Computed values

1. TmCuO2 [No. 166]: HSE06 (remark: 4f levels left out) calculated energy gap 4.0 eV
2. Ba5Rh6O18 [No. 204]: r2SCAN atomic volume 14 Å³ per atom
3. Li2ZrTeO6 [No. 146]: HSE06 magnetization M 0.0 μB per atom
4. Al5As3S3 [No. 8]: r2SCAN+rVV10 G 34 GPa, modulus of elasticity in tension 86 GPa
5. Li3SbO4 [No. 13]: HSE06 calculated minimum direct energy gap 5.25 eV, calculated band gap including spin-orbit coupling 5.15 eV
6. Mn2Fe3In3 [No. 71], (001) facet: r2SCAN surface energy γ 1.0 J/m^2
7. AgHg2GaS4 [No. 121]: DD-r2SCANH with spin-orbit coupling calculated energy gap 1.3 eV
8. NaSb3O4Cl2 [No. 38]: AMSET without the carriers' screening of phonons (r2SCAN's bands fitted to HSE06's, with spin-orbit coupling) electron mobility at 600 K (AMSET) 6 cm²/Vs, AMSET power factor at 600 K and optimal electron doping 3.0 μW/(cm K²), S (AMSET, ne = 10¹⁹ cm⁻³, T = 600 K) -341 μV/K, maximum n-type thermoelectric figure of merit at 600 K for an assumed κL 0.14, AMSET-calculated n-type mobility at 600 K along the axis with the second-highest mobility 8 cm²/Vs, inverse electron lifetime due to polar phonons in the impurity-free crystal at 600 K 431.8 per ps
9. Sr2GeO4 [No. 14]: the Bethe-Salpeter equation (on r2SCAN's bands) BSE binding energy of the lowest singlet exciton 0.642 eV, E(S1) − E(T1) 225.9 meV, polarization-maximized oscillator strength of the lowest bright excitonic transition 1.3 per nm³, total oscillator strength per unit volume of the lowest-energy bright exciton 0.42 per nm³, energy difference ΔE between the first non-dark singlet state and the lowest singlet state 0.000 meV, splitting between the lowest singlet and the lowest bright exciton 0.000 meV
10. 6H-SiC [P63mc]: r2SCAN G 203 GPa, modulus of elasticity in tension 469 GPa [experiment: shear modulus = 183 GPa (α (mainly 6H), ceramic, pressureless sintered with B, residual graphite, density 3.163 g/cm3, ultrasonic wave speeds), Young's modulus = 410 GPa (α (mainly 6H), ceramic, 99.3% dense, sintered with 3700 ppm B, minor graphite)]
11. Y3Ni6Al2 [No. 229]: r2SCAN E_form -0.5 eV atom⁻¹
12. SrCu2GeS4 [No. 154]: an optimally tuned hybrid (PBE-based, with a spin-orbit correction) offset of the lowest direct gap above the band gap, calculated with the optimally tuned hybrid 0.06 eV
13. Na2S [No. 62]: vdW-DF-cx atomic volume 22 Å³ per atom [experiment: Na2S (Fm-3m): volume = 23.39 Å³/atom (diffraction)]
14. NiV3O8 [No. 1]: r2SCAN+U (remark: without scattering by spins) lattice thermal conductivity along the a axis at 300 K from the Boltzmann transport equation with r2SCAN+U 5.41 W m-1 K-1, lattice contribution to the thermal conductivity along b at 300 K (Peierls–Boltzmann equation, r2SCAN with a Hubbard U correction) 4.41 W m-1 K-1, κph ∥ c (300 K, BTE, r2SCAN with Hubbard U) 4.43 W m-1 K-1, maximum directional κL at 300 K from the r2SCAN+U phonon Boltzmann transport equation 5.49 W m-1 K-1, average lattice thermal conductivity of the isotopically pure crystal at 300 K (BTE, r2SCAN+U) 4.81 W m-1 K-1
15. PbCu2O2 [C2/c], (110) surface: r2SCAN+rVV10 surface energy γ 0.7 J/m^2
16. AgMg2AlSe4 [No. 121]: r2SCAN magnetization M 0.0 μB per atom